AgFSeSr (space group P4/nmm) by GGA-PBE → a 4.205 angstrom, c 9.373 angstrom, mass density 5.880 g/cm³, average nearest-neighbor distance 2.659 angstrom; vs experimental value: a = 4.165 Å
ScInSb2Se6, sheet by GGA-PBEsol (remark: doubtful) → E$_{vac}$ − E$_{VBM}$ 5.27 eV
InO$_6$Sc$_3$ (space group R3), -2% biaxial strain in the (0001) plane by GGA-PBE → cell volume per atom 12.0 Å3/atom
Al$_3$GaO$_6$ (space group Pm), +1.6% biaxial strain in the (001) plane by GGA-PBEsol → cell volume per atom 9.7 Å3/atom
Heusler GeMnNi$_2$, +1.5% uniaxial strain along [001] by GGA-PBEsol → mass density 8.718 g/cm³, average nearest-neighbor distance 2.475 angstrom, smallest first-neighbour distance of germanium 2.475 angstrom, largest Ge–ligand distance in the first coordination shell 2.475 angstrom, strain averaged over the two transverse directions -0.751 %
InS (indium(II) sulfide) (space group R3m) by PBE+D3(BJ) (remark: without LO-TO splitting) → highest optical phonon frequency at Γ 289 cm⁻¹; vs experimental value: InS (Pnnm): highest zone-centre phonon = 317.6 cm⁻¹ (single crystal, 300 K, Raman scattering)
NbO$_6$Rb$_2$Ta (space group Pmm2), at 10 GPa by GGA-PBE → cell volume per atom 12.9 Å3/atom
IrOsS$_4$ (space group P2/m), at 1 GPa by rVV10 → density of states within about 0.2 eV of the Fermi energy 0.892 states/eV per atom
LaInO$_3$ (lanthanum indium oxide) (space group R-3c) by GGA-PBEsol → a 5.882 angstrom, c 13.94 angstrom, mass density 7.197 g/cm³, average nearest-neighbor distance 2.183 angstrom, smallest first-neighbour distance of oxygen 2.150 angstrom, largest O–ligand distance in the first coordination shell 2.318 angstrom
Ge$_6$Si$_5$Sn (space group P3m1) by GGA-PBE → cell volume per atom 23.4 Å3/atom
Hf2ZrS2Se4 (space group Cm), at 4 GPa by PET-MAD-S 1.6+D3(BJ) (machine-learned potential) → cell volume per atom 22.1 Å3/atom
CdCu$_2$MgO$_4$ (space group P3m1) by PET-OMat-S (machine-learned potential) (remark: without LO-TO splitting) → highest optical phonon frequency at Γ 564 cm⁻¹
rock-salt calcium sulphide (space group Fm-3m), +4.5% shear strain between [110] and [001] by B3PW91 → calculated minimum direct energy gap 5.053 eV; vs experimental value: unstrained CaS (Fm-3m): smallest direct gap = 5.3 eV
NbSe$_8$TaW$_2$ (space group P3m1) by GGA-PBEsol → density of states within about 0.4 eV of the Fermi energy 0.371 states/eV per atom
GaIn$_3$Se$_4$ (space group P3m1) by MACE-MPA-0+D3(BJ) (machine-learned potential) → cell volume per atom 28.9 Å3/atom
BN (boron nitride) (space group P-6m2) by GFN1-xTB (tight binding) (remark: without LO-TO splitting) → highest optical phonon frequency at Γ 1255 cm⁻¹; vs experimental value: BN (hexagonal, P63/mmc): highest zone-centre phonon = 1370 cm⁻¹ (Lorentz oscillator parameters from literature infrared data)